Simulation summary

Within HSE06, PdAuNiSn in P3m1, trigonal is found to have a compression modulus of 105 GPa. Within PBEsol, Ba2CaAl in P4/mmm, tetragonal is found to have a compression modulus of 16 GPa. FrCdICl2 in P4/mmm was studied in PBEsol, where its compression modulus equals 31 GPa. Within PBEsol, LuSc2S3 in P-3m1, trigonal is found to have a compression modulus of 110 GPa. BaSrZn in F-43m was studied in HSE06, where its compression modulus equals 14 GPa. Within PBEsol, BaSrAgBi in F-43m, cubic is found to have a compression modulus of 33 GPa. Sb2OSeS in P1, triclinic was studied in LDA, where its compression modulus equals 34 GPa. Cd2Mg3ZnTe6 in P1, triclinic was studied in r2SCAN, where its compression modulus equals 40 GPa. Cs2Li4Br5Cl in I-42m was studied in PBEsol, where its compression modulus equals 20 GPa. Within PBEsol, Y4BNS2 in P2/m, monoclinic is found to have a compression modulus of 108 GPa. Within r2SCAN, YInN2 in I41/amd is found to have a compression modulus of 171 GPa. Lu2S in P63mc, hexagonal was studied in PBEsol, where its compression modulus equals 76 GPa. Ir3Zn in Pmmm was studied in SevenNet-0 (machine-learned potential), where its compression modulus equals 232 GPa. Within rVV10, MgZnI3Br in P1, triclinic is found to have a compression modulus of 10 GPa. ZrRuAl2 in F-43m, cubic was studied in r2SCAN, where its compression modulus equals 160 GPa. Within PBEsol, LaNi2Ga5 in Immm is found to have a compression modulus of 102 GPa. Within PET-OMAD-S (machine-learned potential), Sc2Y3AlN6 in Cmmm, orthorhombic is found to have a compression modulus of 178 GPa. Within PET-OMat-S (machine-learned potential), Pb2FeO2F2 in I4/mmm, tetragonal is found to have a compression modulus of 88 GPa. Within PBEsol, InB3AsPSb2 in P1, triclinic is found to have a compression modulus of 97 GPa. Within PET-OMAD-S (machine-learned potential), Ba3Pd3Zn3GaSi2 in Cm, monoclinic is found to have a compression modulus of 54 GPa. Within PBEsol, PdAl2 in Fm-3m, cubic is found to have a compression modulus of 119 GPa. Within PET-OMAD-S (machine-learned potential), Sc3GaAl3Ge2 in P-62m is found to have a compression modulus of 86 GPa. PbGe7 in R3 was studied in PBEsol, where its compression modulus equals 50 GPa. Within PBEsol, HfGeO4 in I-4m2, tetragonal is found to have a compression modulus of 187 GPa. As measured, HfGeO4 (I41/a) has a bulk modulus of 242 GPa (high-pressure angle-dispersive powder X-ray diffraction).